First-principles data

crystal, symmetry, system, theory, remark, volume [Å³ per atom], measured
Pb3SiGe4, P3m1, -, DFT-PBEsol, -, 28.7, -
β-zirconium, -, -, DFT-PBEsol, -, 21.8, volume 23.72 Å³/atom (diffraction)
Ga₄SbP₄As, R3m, -, PET-MAD-S 1.6 (machine-learned potential), -, 22.6, -
β-AuTi₃, -, -, PET-OMat-S (machine-learned potential), -, 16.7, volume 16.54 Å³/atom (diffraction)
Pd₃Ag₃Au₂, P4mm, -, DFT (LDA), -, 15.4, -
NbSiC₂, P6₃mc, P = 4 GPa, DFT-r2SCAN, -, 12.1, -
MnHfSr₂O₆, P4/mmm, (001) in-plane biaxial strain of +1.2%, DFT-PBEsol, not the ground state, 12.6, -
MoSSe, P3m1, (0001) in-plane biaxial strain of +0.75%, PBE+D3(BJ), -, 18.7, -
ordered Ge₀.₂Si₀.₈C, R3m, -, GFN1-xTB (tight binding), -, 11.5, -
ordered InP₀.₅As₀.₅, P-4m2, +2% axial strain in the [001] direction, SevenNet-l3i5+D3(BJ) (machine-learned potential), -, 27.2, -
Nb₃AsP₂, Cm, -, DFT-PBE, -, 16.5, -
wurtzite InN, P63mc, +2% biaxial strain in the (10-10) plane, SevenNet-l3i5+D3(BJ) (machine-learned potential), -, 16.1, unstrained InN (P63mc): volume 15.39 Å³/atom (diffraction)
NbTa₃Se₁₆I₂, F222, -, DFT-PBEsol, -, 25.8, -
NbRuPb₂O₆, P4/mmm, (001) in-plane biaxial strain of +1%, MACE-MPA-0 (machine-learned potential), -, 13.7, -
RuTiSr₂O₆, P4/mmm, -, MACE-MPA-0 (machine-learned potential), -, 12.4, -
B1 magnesium telluride, -, -, MACE-MPA-0+D3(BJ) (machine-learned potential), -, 25.4, MgTe (P63mc): volume 32.42 Å³/atom (diffraction)
zinc selenide, P6₃/mmc, -, PBE+D3(BJ), -, 18.6, ZnSe (F-43m): volume 22.55 Å³/atom (diffraction)
Ni3Au, Pm-3m, -, AM05, -, 12.0, -
SnGe3Se3Te, Pm, -, rev-vdW-DF2, -, 25.6, -
CdBaAsF, P4/nmm, -, DFT (LDA), -, 21.7, -
CsCl-type AgSc, -, -, AM05, -, 19.4, volume 19.86 Å³/atom (diffraction)
PbGe, P6₃mc, -, DFT-PBEsol, -, 31.5, -
ordered MoS₁.₇₅Se₀.₂₅, Cm, +1.5% axial strain in the [010] direction, PBE+D3(BJ), -, 17.7, -
cobalt aluminide, Cm, (010) in-plane biaxial strain of +1%, DFT-PBEsol, -, 11.9, -
FeNi₃, Pmmn, -, MACE-MPA-0 (machine-learned potential), -, 11.1, FeNi3 (Pm-3m): volume 11.14 Å³/atom (diffraction)
Ti₂HfN₃, C2/m, (001) in-plane biaxial strain of +1.5%, DFT-PBEsol, -, 10.3, -
Ga3AlO6, Cm, -0.5% biaxial strain in the (010) plane, DFT-PBEsol, -, 10.2, -
InGaSnO5, P2/m, -, DFT-PBE, -, 13.4, -
PdFe₂Ru, P4/mmm, P = 8 GPa, DFT-r2SCAN, doubtful, 13.1, -
14H-SiC, P3m1, at 7.5 GPa, CHGNet 0.3.0 (machine-learned potential), -, 10.2, SiC (P3m1) at ambient pressure: volume 10.35 Å³/atom (diffraction)
BiSnIn₄Au₆, C2/m, -, DFT-PBE, -, 23.5, -
NbZr₃C₄, R-3m, -1.2% axial strain in the [1-100] direction, DFT-PBE, -, 12.5, -